{"compound": "FeB-type TiSi(001) slab", "space_group": "Pnma, #62", "system": "thickness t = 5.0 Å", "method": "PBE", "density of states N(E) averaged over approximately EF ± 0.2 eV [states/eV per atom]": 1.270}
{"compound": "α-GeSe", "system": "2D form, number of layers: 2", "method": "rev-vdW-DF2", "valence band maximum below the vacuum level [eV]": 4.72, "observed": "GeSe (orthorhombic (GeS-type, Pnma)): ionisation energy = 5.47 eV (photoemission)"}